Simulation summary

With SevenNet-0 (machine-learned potential), we obtain for Ge2ZrHfO6 [Pmm2] (remark: without LO-TO splitting) an ω$_{max}$(Γ) of 735 cm⁻¹.
Calculations on Na2MoO4 [Fd-3m] (+1.5% biaxial strain in the (111) plane, other dimensions held) with DFT (PBE) yield a lowest Γ-point phonon frequency excluding acoustic modes (imaginary reported as negative) of 102.2 cm⁻¹, an ε$_{∞}$ (isotropic average) of 2.825, a long-wavelength index of refraction (isotropic average) of 1.681 and an optical anisotropy Δn (n$_{e}$ − n$_{o}$) of 0.000. When unstrained Na2MoO4 (Fd-3m) is measured, the refractive index is 1.714 (powder, at 589 nm, grain immersion).
With HSE06@PBE, we obtain for ilmenite CdSnO3 [R-3] a theoretical bandgap of 2.68 eV. Experimentally, it has a band gap of 3.07 eV (ilmenite).
With LAK, we obtain for a sheet of BiSbSe2Te an E$_{vac}$ − E$_{VBM}$ of 5.76 eV.
Calculations on NaScTe2 [I4/mcm] with DFT (PBEsol) (remark: doubtful: the cell is unstable against strain in DFT) yield a C$_{11}$ of 19.70 GPa, a C$_{12}$ of 25.60 GPa, a C$_{13}$ of 9.42 GPa, a C$_{33}$ of 77.78 GPa and a C$_{44}$ of -7.00 GPa.
With PET-OMAD-S (machine-learned potential), we obtain for RhAuPb$_{4}$ [I422, #97] (under uniaxial strain of +1.6% in the [110] direction, other dimensions fixed) a strain energy of 1.844 meV/atom and an axial stress under uniaxial loading (tensile positive) of 1.543 GPa.
With DFT (PBE), we obtain for CoPd$_{2}$Si$_{6}$ [P-3m1, #164] a ΔE$_{f}$ of -0.23 eV/atom.
Calculations on MgCo$_{3}$O$_{4}$ [P3m1, #156] with PET-OMat-S (machine-learned potential) yield a V/N of 12.3 Å3/atom.